{"formula": "RuRhCo2", "sg": "Cm", "case": "+2% biaxial strain in the (010) plane", "xc": "TPSS", "net moment [μB per atom]": 0.89}
{"formula": "tetragonal SnZnMn6C2", "sg": "P4/mmm", "xc": "SCAN", "density of states within about 0.2 eV of the Fermi level [states/eV per atom]": 0.672, "spin polarisation near the Fermi level [%]": -25.84, "largest spin moment on one atom [μB]": 2.922}
{"formula": "orthorhombic Hg3Cd3Mg2S8", "sg": "P222", "case": "at the lattice parameters of Mg2Cd3Hg3Se8", "xc": "r²SCAN", "mean electron mass [electron masses]": 0.13}
{"formula": "GeSiN2O", "sg": "Cm", "case": "-1.5% uniaxial strain along [100]", "xc": "GGA-PBE", "mean electron mass [electron masses]": 0.45}
{"formula": "Cs2RbBiF6", "sg": "Fm-3m", "xc": "SCAN", "hole mass (harmonic mean over directions) [m_e]": 1.323}
{"formula": "monoclinic GaB4P5", "sg": "Cm", "xc": "GGA-PBE", "remark": "doubtful", "hole mass (harmonic mean over directions) [m_e]": 0.318}
{"formula": "ThGa", "sg": "Pnma", "case": "-1.5% uniaxial strain along [001]", "xc": "GGA-PBEsol", "density of states within about 0.4 eV of the Fermi level [states/eV per atom]": 0.886, "energy relative to the unstrained cell [meV/atom]": 2.177, "uniaxial stress, positive in tension [GPa]": -1.866}
{"formula": "orthorhombic Ni3PdGeSi", "sg": "Pmma", "xc": "GGA-PBEsol", "remark": "doubtful: it includes the strain energy of another functional's geometry", "energy of formation [eV per atom]": -0.43}
{"formula": "NiAl7", "sg": "I4/mmm", "case": "+3.6% biaxial strain in the (001) plane", "xc": "GGA-PBEsol", "strain normal to the (001) plane [%]": -1.842}
{"formula": "A7 Sb", "xc": "RPBE", "remark": "doubtful: the k-mesh, or the interpolation on it, may be too coarse", "density of states within about 0.2 eV of the Fermi level [states/eV per atom]": 0.070}
{"formula": "rhombohedral Ge2Zr3O10", "sg": "R-3m", "case": "at 2 GPa", "xc": "PW91", "mean electron mass [electron masses]": 1.16}
{"formula": "calcite-type GaBO3", "case": "(0001) plane strained biaxially by +3%, remaining dimensions unchanged", "xc": "GGA-PBE", "mean in-plane stress, positive in tension [GPa]": 13.79}
{"formula": "cubic AlN", "sg": "Fm-3m", "xc": "GGA-PBEsol", "computed smallest direct gap [eV]": 5.653, "measured": "AlN (F-43m): smallest direct gap 5.93 eV (film, spectroscopic ellipsometry)"}
{"formula": "monoclinic Pd2GeSi", "sg": "P21/m", "xc": "optB88-vdW", "density of states within about 0.2 eV of the Fermi level [states/eV per atom]": 0.249}
{"formula": "rhombohedral AlGaSb2", "sg": "R3m", "case": "biaxially strained by -1.2% in the (0001) plane", "xc": "GGA-PBEsol", "lowest optical phonon at the zone centre (negative if imaginary) [cm⁻¹]": 43.81}
{"formula": "trigonal NbWS3Se", "sg": "P3m1", "xc": "r²SCAN+D3(BJ)-ATM", "volume [Å³ per atom]": 19.5}
{"formula": "ZrS2", "sg": "Fm-3m", "xc": "GGA-PBE", "lowest optical phonon at the zone centre (negative if imaginary) [cm⁻¹]": 138.4}
{"formula": "rhombohedral Al2O3", "sg": "R3m", "case": "biaxially strained by -0.75% in the (0001) plane", "xc": "rigid-ion Morse (force field)", "energy relative to the unstrained cell [meV/atom]": 1.731, "mean in-plane stress, positive in tension [GPa]": -4.252}
{"formula": "GeSe", "case": "sheet", "xc": "GGA-PBEsol", "electron affinity [eV]": 3.44}
{"formula": "monoclinic GeSi7C8", "sg": "Cm", "case": "at the lattice parameters of SnSi7C8", "xc": "GFN1-xTB (tight binding)", "mean electron mass [electron masses]": 0.54}
{"formula": "SnNiO2Cl2", "case": "nanosheet, uniaxial Δa/a0 = +1.5%, with a the shortest lattice vector", "xc": "revPBE", "remark": "doubtful", "work function [eV]": 4.99}
{"formula": "tetragonal GaPO4", "sg": "I-4", "case": "under uniaxial strain of +3.6% in the [110] direction", "xc": "r²SCAN", "energy relative to the unstrained cell [meV/atom]": 1.664, "uniaxial stress, positive in tension [GPa]": 1.289}
{"formula": "monoclinic Ni2ZrHfSi4", "sg": "Pm", "xc": "GGA-PBE", "energy of formation [eV per atom]": -0.60}
{"formula": "trigonal AlGaInP3", "sg": "P3m1", "case": "biaxially strained by +1% in the (0001) plane", "xc": "GGA-PBEsol", "remark": "without LO-TO splitting", "top optical phonon [cm⁻¹]": 427}
{"formula": "orthorhombic Ti2CaSrO6", "sg": "Cmcm", "xc": "rigid-ion Morse (force field)", "volume [Å³ per atom]": 11.7}
{"formula": "Si4Ge3C", "sg": "P-43m", "case": "+3% uniaxial strain along [111], other dimensions held", "xc": "SCAN", "density of states within about 0.2 eV of the Fermi level [states/eV per atom]": 0.047}
{"formula": "trigonal Ga5InN6", "sg": "P3m1", "case": "biaxially strained by +1.5% in the (0001) plane", "xc": "GFN1-xTB (tight binding)", "volume [Å³ per atom]": 13.9}
{"formula": "V3Co2NiSi3", "sg": "P3m1", "xc": "GGA-PBEsol", "remark": "doubtful: it includes the strain energy of another functional's geometry", "energy of formation [eV per atom]": -0.31}
{"formula": "hexagonal CrN", "sg": "P-6m2", "xc": "MACE-MPA-0 (machine-learned potential)", "energy of formation [eV per atom]": -0.45, "measured": "CrN (Fm-3m): formation enthalpy -123.1 kJ/mol (298 K)"}
{"formula": "wurtzite BP", "xc": "GGA-PBEsol", "computed smallest direct gap [eV]": 2.684, "measured": "BP (F-43m): smallest direct gap 4.25 eV (film, photo- and electroreflectance)"}
{"formula": "Mo4S3Te5", "sg": "Pm", "xc": "r²SCAN+D3(BJ)", "mean distance from the Mo site to its 8 nearest neighbours [Å]": 2.690}
{"formula": "half-Heusler BiCoZr", "case": "under uniaxial strain of -0.75% in the [110] direction", "xc": "r²SCAN", "volume [Å³ per atom]": 19.7}